First-principles data

Formula; Symmetry; Case; Functional; Result; observed
Cr5B2Ge; I4/mcm; neutral Ge-on-B antisite, 32-atom cell, from the pure elements; r²SCAN+rVV10; energy of formation 2.97 eV; -
Ga2TeSe; P3m1; atomically thin sheet, number of layers: 1; PBE0@PBE; theoretical VBM–CBM gap 2.71 eV; GaTe0.5Se0.5 (alloy, monoclinic, C2/m): band gap 1.8 eV (nanostructure, photoluminescence)